[HSE06@PBE] MgZnO2 in Pmn21: theoretical band gap = 3.66 eV [expt.: Mg0.5Zn0.5O (alloy): band gap = 4.5 eV (film, metastable solid solution)]
[PBE] rutile ZnF2(110) surface in P42/mnm, 10.0 Å film: theoretical band gap = 3.06 eV [expt.: bulk ZnF2 (P42/mnm): band gap = 7.0 eV]
[HSEsol] Ba2ZrTiO6 in P4/mmm: theoretical band gap = 3.74 eV [expt.: Ba2ZrTiO6 (alloy, Pm-3m): band gap = 3.3 eV (diffuse reflectance)]
[PBEsol] MgSiAs2 in P3m1, (11-20) surface, 8.0 Å film: theoretical band gap = 0.61 eV [expt.: bulk MgSiAs2 (I-42d): band gap = 1.83 eV]
[HSE06] TaTiSi2, (010) film, about 10 Å thick (on the ordered crystal's own axes), with Nb for the outermost Ta: theoretical band gap = 0.00 eV
[PBE] Si2GeSn(11-20) surface in P3m1, 4.1 Å film, hydrogen-capped: theoretical band gap = 2.46 eV
[HSE06@PBE] GeSi3O8 in C2: theoretical band gap = 6.74 eV
[PBE+D3(BJ)] rhombohedral Bi2Te3: theoretical band gap = 0.25 eV [expt.: band gap = 0.15 eV (300 K)]
[r2SCAN] CdSb(010) surface in Pbca, 8.4 Å film: theoretical band gap = 0.95 eV [expt.: bulk CdSb (orthorhombic, Pbca): band gap = 0.48 eV]
[LDA] Pb6TeSe2S3 in C2/m: theoretical band gap = 0.26 eV
[PBEsol] Cu2Sb-type AlMnGe(001) surface in P4/nmm, 17.5 Å film: theoretical band gap = 0.00 eV [expt.: bulk AlMnGe (P4/nmm): band gap = 0 eV (metallic, no gap)]
[HSE06] In2AlSc3N6 in Cm: theoretical band gap = 1.79 eV
[r2SCAN+rVV10] WNbSe4 in C2/m, nanosheet, 2 layers: theoretical band gap = 0.00 eV
[optB86b-vdW] CoMoSi in F-43m: theoretical band gap = 0.00 eV
[revPBE] cubic SrSi2(001) surface, 8.2 Å film: theoretical band gap = 0.00 eV [expt.: bulk SrSi2 (SrSi2 type, P4332): band gap = 0.04 eV (thermal gap from carrier density at 180-300 K, Hall carrier density)]
[HSE06@PBE] AlGaN2 in Pmc21: theoretical band gap = 4.13 eV
[PBE] Ag4TiS4 in I-42m: theoretical band gap = 1.32 eV
[HSE06@PBE] MgKSb(100) surface in P4/nmm, 19.4 Å film: theoretical band gap = 1.59 eV
[HSE06@PBE] TaNbAs2O10 in Pmc21: theoretical band gap = 4.65 eV
[r2SCAN+rVV10] NiLaSi2 in Cmcm: theoretical band gap = 0.00 eV
[WC] MoSTe in R3m, nanosheet, 2 layers: theoretical band gap = 0.00 eV
[HSE06@PBE] Sn2S3Se in C2/m: theoretical band gap = 1.83 eV
[SCAN] NbC in F-43m: theoretical band gap = 0.00 eV [expt.: NbC (Fm-3m): band gap = 0 eV (a metal, no gap)]
[HSE06] ScTaO4 in P-1, (010) surface, 5.1 Å film: theoretical band gap = 3.59 eV
[PBE] YB12 in Fm-3m, (001) surface, 3.7 Å film: theoretical band gap = 0.00 eV [expt.: bulk YB12 (Fm-3m): band gap = 0 eV (a metal, no gap)]
[PBE0@PBE] WMoTe4 in C2/m, nanosheet, 2 layers: theoretical band gap = 2.08 eV
[LDA] ZrSSe in P3m1: theoretical band gap = 0.32 eV [expt.: ZrSSe (alloy, P-3m1): band gap = 1.32 eV (optical absorption)]
[PBE] MoFe in Cmme: theoretical band gap = 0.00 eV
[PBE] anatase HfO2 in I41/amd: theoretical band gap = 4.47 eV [expt.: HfO2 (monoclinic, P21/c): band gap = 5.7 eV]
[r2SCAN+rVV10] ZrHf3Se8 in P2/m, nanosheet, 2 layers: theoretical band gap = 0.66 eV
[PBE] ZnMgK2F6 in Fm-3m: theoretical band gap = 5.74 eV
[revPBE] TlI in Fm-3m, (001) surface, 10.7 Å film: theoretical band gap = 2.65 eV [expt.: bulk TlI (Cmcm): band gap = 2.8 eV]